Calculations on 2H-SiC with PBEsol yield a volume of 10.4 Å³ per atom. As measured, it has a volume of 10.34 Å³/atom (diffraction).

Calculations on TiHfCN (space group P4/mmm) with r2SCAN yield a volume of 11.0 Å³ per atom.

With PBEsol, we obtain for AlInN2 (space group No. 160) (-3% isotropic strain within the (0001) plane) a volume of 12.3 Å³ per atom.

With r2SCAN+D3(BJ), we obtain for Li3AgBr4 (space group Pm-3m) a volume of 21.5 Å³ per atom.

Calculations on Ta3TiC4 (space group Pm-3m) with PBE yield a volume of 11.0 Å³ per atom.

Calculations on wurtzite AlN (space group No. 186) (+1% isotropic strain within the (0001) plane) with PBE+D4 yield a volume of 10.5 Å³ per atom. In the lab, unstrained AlN (P63mc) shows a volume of 10.43 Å³/atom (diffraction).

Calculations on CsCl-type MoTa with r2SCAN yield a volume of 16.7 Å³ per atom.

Calculations on Zn2MgSe3 (space group No. 119) with PBEsol yield a volume of 23.6 Å³ per atom.

Calculations on GaAuLa (space group No. 194) with r2SCAN+D3(BJ)-ATM yield a volume of 23.5 Å³ per atom.

With PET-OMat-S (machine-learned potential), we obtain for rock-salt PbSe (space group No. 225) (under uniaxial strain of +3.6% in the [001] direction) a volume of 30.9 Å³ per atom. Measurements on unstrained PbSe (Fm-3m) find a volume of 28.67 Å³/atom (298 K, diffraction).

With r2SCAN, we obtain for hexagonal Na3Sb (space group No. 194) (-2% isotropic strain within the (0001) plane) a volume of 27.9 Å³ per atom. Experiment gives unstrained Na3Sb (P63/mmc) a volume of 29.48 Å³/atom (diffraction).

With PET-OMAD-S (machine-learned potential), we obtain for AlIn2Sb2As (space group No. 119) a volume of 30.5 Å³ per atom.

Calculations on SnCs2Br2Cl4 (space group No. 139) with PBEsol yield a volume of 32.3 Å³ per atom.

With PBE, we obtain for rock-salt LaTe (space group No. 225) a volume of 34.4 Å³ per atom. Experimentally, it has a volume of 33.22 Å³/atom (diffraction).

With PBEsol, we obtain for MgY (space group No. 166) a volume of 26.5 Å³ per atom. Experimentally, MgY (Pm-3m) has a volume of 27.37 Å³/atom (diffraction).

Calculations on dolomite MgCaC2O6 (space group No. 148) (at a pressure of 12 GPa) with PET-OMAD-S (machine-learned potential) yield a volume of 9.6 Å³ per atom. In the lab, MgCaC2O6 (R-3) at ambient pressure shows a volume of 10.67 Å³/atom (diffraction).

Calculations on BaMg2Sb2 (space group P-3m1) (+0.8% biaxial strain in the (0001) plane) with PET-OMAD-S+D3(BJ) (machine-learned potential) yield a volume of 30.4 Å³ per atom. As measured, unstrained BaMg2Sb2 (P-3m1) has a volume of 31.92 Å³/atom (diffraction).

With PBEsol, we obtain for Bi2Mg2Ca (space group No. 164) a volume of 29.5 Å³ per atom. When it is measured, the volume is 29.76 Å³/atom (diffraction).

Calculations on Rh3Ru (space group No. 221) with optB86b-vdW yield a volume of 13.7 Å³ per atom.

With PBE+D3, we obtain for face-centered cubic Au (at a pressure of 4 GPa) a volume of 16.8 Å³ per atom. In the lab, Au (Fm-3m) at ambient pressure shows a volume of 16.96 Å³/atom (diffraction).

Calculations on rock-salt NaF (under uniaxial strain of +2% in the [111] direction) with r2SCAN+D3(BJ) yield a volume of 12.1 Å³ per atom. Measurements on unstrained NaF (Fm-3m) find a volume of 12.49 Å³/atom (341 K, diffraction).

Calculations on Sc2BC2 (space group No. 139) with PBEsol yield a volume of 11.5 Å³ per atom.

With PBE, we obtain for CrB-type CaSi a volume of 23.7 Å³ per atom. Measurements on it find a volume of 24.22 Å³/atom (diffraction).

Calculations on AlLa2Cu3O6 (space group No. 12) with PBEsol yield a volume of 14.7 Å³ per atom.

Calculations on RbICl2 (space group No. 166) with PET-OMat-S (machine-learned potential) yield a volume of 36.4 Å³ per atom.

Calculations on SnHfSe4 (space group No. 82) with PBEsol yield a volume of 30.2 Å³ per atom.

With PBEsol, we obtain for LiNa2F3 (space group No. 71) a volume of 11.0 Å³ per atom.

With PBEsol, we obtain for half-Heusler PdTiGe (at a pressure of 10 GPa) a volume of 16.0 Å³ per atom. Experimentally, PdTiGe (P-62m) at ambient pressure has a volume of 15.52 Å³/atom (293 K, diffraction).

With PET-OMAD-S (machine-learned potential), we obtain for ZnSiN2 (space group R3m) a volume of 10.5 Å³ per atom.

Calculations on niningerite (MgS) with LAK yield a volume of 17.6 Å³ per atom. Experiment gives it a volume of 17.61 Å³/atom (diffraction).

With PBEsol, we obtain for rock-salt CaS (+1.6% isotropic strain within the (001) plane) a volume of 22.9 Å³ per atom. As measured, unstrained CaS (Fm-3m) has a volume of 23.03 Å³/atom (diffraction).

With optB88-vdW, we obtain for bcc V (+1.5% isotropic strain within the (110) plane) a volume of 13.4 Å³ per atom. As measured, unstrained V (Im-3m) has a volume of 13.82 Å³/atom (diffraction).